With DFT (r2SCAN), we obtain for NaTcO2 [R-3m] a crystallographic density D$_x$ of 5.81 g cm⁻³, an energy above the convex hull of competing phases of 161 meV atom⁻¹, an energy of cohesion of 4.78 eV atom⁻¹ and a Fermi-level density of states of 0.23 per eV per atom. With DFT (r2SCAN), we obtain for LaAlSi2 [P-3m1] a ΔE$_f$ of -0.56 eV atom⁻¹. With r²SCAN+rVV10, we obtain for tetragonal Mg$_3$Ag$_2$Si$_2$ [I-42d] a magnetic moment of 0.00 Bohr magnetons per atom. Calculations on rhombohedral Ti$_6$Ta$_3$Au$_4$C$_6$ [R-3m] with DFT (r2SCAN) yield a ΔE$_f$ of -0.79 eV atom⁻¹. With hybrid DFT (HSE06), we obtain for tetragonal Ra$_4$BaO$_5$ [I4/m] a theoretical smallest direct band-gap energy E$_g$,dir of 3.09 eV. Calculations on hexagonal InBO$_3$ [P6$_3$22] with DFT (r2SCAN) yield a volume of 10.6 Å^3/atom. Experimentally, InBO3 (R-3c) has a volume of 10.36 Å³/atom (296 K, diffraction). Calculations on tetragonal LiZn$_2$InTe$_4$ [I-42m] with r²SCAN+rVV10 yield a bulk modulus of 39 GPa. Calculations on the (010) facet of triclinic CuV$_2$O$_6$ [P-1] with r²SCAN+U yield a specific surface energy of 0.54 J/m². Calculations on monoclinic Cs$_2$HfSe$_3$ [C2/m] with r²SCAN+rVV10 yield a magnetic moment of 0.00 Bohr magnetons per atom. Calculations on SrBeF4 [P21/c] (ion: Mn2+, site: Sr) with r²SCAN+U, scaled to measurement yield a r2SCAN+U-derived photon energy of Mn(II) emission of 2.37 eV. With hybrid DFT (HSE06), we obtain for orthorhombic RbKTa$_2$Te$_2$O$_{12}$ [Imm2] a theoretical smallest direct band-gap energy E$_g$,dir of 4.70 eV, a crystallographic density D$_x$ of 5.74 g cm⁻³ and an energy above the convex hull of competing phases of 0 meV atom⁻¹. Calculations on orthorhombic LiAg$_{24}$Ca$_7$F$_{48}$ [Cmm2] with DFT (r2SCAN) yield a crystallographic density D$_x$ of 5.01 g cm⁻³, an energy above the convex hull of competing phases of 68 meV atom⁻¹ and an energy of cohesion of 3.61 eV atom⁻¹.